DFT-r2SCAN run on Hf₄CN₃ in Pm3̄m, neutral nitrogen-on-carbon antisite, 32-atom supercell, elemental reference states finished: defect formation enthalpy ΔH_f = -1.32 eV
r²SCAN+rVV10 run on ruthenium boride (Ru₂B₃) in P6₃/mmc finished: N(E) within ~0.4 eV of E_F = 0.200 states/eV per atom
PBE+D3(BJ) run on ordered MoSe₁.₅Te₀.₅ in P3m1, at a (0001) biaxial strain of -1.5% finished: theoretical widest DOS gap near the Fermi level E_F = 0.623 eV, theoretical energy gap between occupied and unoccupied states = 0.623 eV; vs experiment: MoSe1.5Te0.5 (alloy, P63/mmc): optical gap 1.42 eV (1 layer, photoluminescence peak)
PET-MAD-S 1.6 (machine-learned potential) run on Ga5PAs4 in R3m finished: C44 = 36.97 GPa
DFT-PBE run on Li2FeCoP2 in P-4m2 finished: lattice parameter along the a axis = 3.673 Å, c-axis length = 5.836 Å
MACE-MPA-0 (machine-learned potential) run on Sr4Ti2TaNbO12 in I4/mmm finished: bulk modulus = 172 GPa
DFT-PBE run on ZrTiSiGe in P2₁/m, (010) surface, thickness t = 5.6 Å (remark: doubtful) finished: N(E) within ~0.2 eV of E_F = 0.405 states/eV per atom
DFT-HSE06 run on WSSe in R3m, two-dimensional structure, 3 monolayers finished: theoretical band gap = 0.83 eV; vs experiment: WSSe (R3m): optical gap 1.84 eV (film, 1 layer, photoluminescence band centre)
DFT-r2SCAN run on SiGe in P3m1, P substituting for Si (site 4 of 4), 1 in 16 (remark: doubtful: the moment doesn't fit the electron count, so bands are partly filled on this k-mesh) finished: total spin magnetic moment of the cell = 0.739 μB, highest spin moment of any atom = 0.035 μB
DFT-r2SCAN run on hafnium tantalum niobium carbide (HfTa₂NbC₄) in P2/m, neutral hafnium-on-tantalum antisite (site 2 of 2), 32-atom supercell, elemental reference states (remark: doubtful: it includes the strain energy of another functional's geometry) finished: defect formation enthalpy ΔH_f = -0.73 eV
DFT-PBEsol run on Nb4Ag3Al6Si3 in Pmm2 finished: N(E) within ~0.4 eV of E_F = 0.422 states/eV per atom
DFT (LDA) run on MoSTe in R3m, two-dimensional structure, 1-layer-thick film (remark: doubtful) finished: electron affinity (EA) = 4.95 eV
DFT-PBE run on intermetallic PtSn₄ in Ccce, (110) surface, thickness t = 11.2 Å finished: N(E) within ~0.2 eV of E_F = 0.438 states/eV per atom
HSE06@PBE run on Cd₃SeS₂ in Imm2, (100) surface, thickness t = 6.3 Å finished: electron affinity (EA) = 3.89 eV
DFT-PBE run on palladium monotelluride, (112̄0) slab, thickness ≈ 10 Å, Ni substituted for the outermost Pd finished: N(E) within ~0.2 eV of E_F = 0.611 states/eV per atom
DFT-r2SCAN run on indium aluminum gallium sulfide (In₂AlGaS₆) in R3 finished: G_Hill = 32.58 GPa, Young's modulus E in the Hill approximation = 87.12 GPa, frequency of the highest optical mode at Γ in the computed cell = 364.8 cm-1, enthalpy of mixing ΔH_mix from the R3c end members InGaS₃ and InAlS₃ = 1.546 meV/atom, isotropic Poisson ratio (VRH) = 0.337, longitudinal sound speed in the polycrystalline material = 5.529 km s⁻¹